According to r²SCAN, KCdSbCl$_6$ in No. 149 (biaxially strained by -1% in the (0001) plane) has a strain perpendicular to the (0001) plane of 1.646 %.
At the HSE level, LaCoNiAs2 in I-4m2 (remark: doubtful) shows a formation energy per atom of -0.92 eV/atom.
According to GGA-PBEsol, the Pd-Ni-Sn compound Pd$_2$NiSn in No. 123 has a Debye temperature Θ$_D$ from the average sound velocity of 350.3 K.
In the lab, CuBS2 (I-42d) shows a band gap of 3.61 eV (powder, UV-Vis diffuse reflectance). According to evGW0@PBEsol, CuBS2 in P21 has a theoretical E$_g$ of 1.63 eV.
According to PET-OMat-S (machine-learned potential), Ba4ZnCd in Cmmm (-4.5% biaxial strain in the (001) plane) has a min. optical phonon freq. at Γ (imag. as negative) of 27.92 cm^-1.
According to DFT-LDA, the zinc hafnium oxide ZnHfO$_3$ in No. 161 has a direction-averaged optical dielectric constant of 4.782, a mean long-wavelength refractive index of 2.187 and an extraordinary minus ordinary refractive index of -0.031.
At the r²SCAN level, Lu2O2S in P63/mmc (remark: without LO-TO splitting) shows a highest Γ-point phonon frequency of 555 cm^-1.
According to GGA-PBEsol, B$_3$PAsSb in No. 8 (uniaxial [100] strain of +1.6%) has a volume per atom of 14.3 Å³/atom.
As measured, unstrained AlSb (F-43m) has a density of 4218 kg/m³ (298 K). At the r²SCAN level, the aluminum antimonide AlSb in No. 216 (biaxially strained by -0.75% in the (110) plane) shows a D$_{calc}$ of 4.235 g/cm3, a mean nearest-neighbour (NN) spacing of 2.661 Å, a shortest center-to-vertex distance in the Sb coordination polyhedron of 2.661 Å, a first-shell Sb bond distance (max.) of 2.670 Å and a strain perpendicular to the (110) plane of 0.465 %.
According to rVV10, Cd$_2$STe in No. 166 (at 2 GPa) has a volume per atom of 24.3 Å³/atom.
According to PET-MAD-S 1.6+D3(BJ) (machine-learned potential), In$_2$BSb$_3$ in No. 156 has an elastic modulus C$_{44}$ of 21.29 GPa, a Poisson's ratio ν$_H$ in the Hill approximation of 0.302, an empirically estimated Vickers hardness of 3.502 GPa, a longitudinal sound speed in the polycrystalline material of 3.729 km/s, a v$_t$ (polycrystal) of 1.987 km/s and a Debye temperature Θ$_D$ from the average sound velocity of 216.3 K.
At the PET-OMAD-S (machine-learned potential) level, the mercury zinc selenide HgZnSe$_2$ in No. 186 shows a formation energy per atom of -0.41 eV/atom.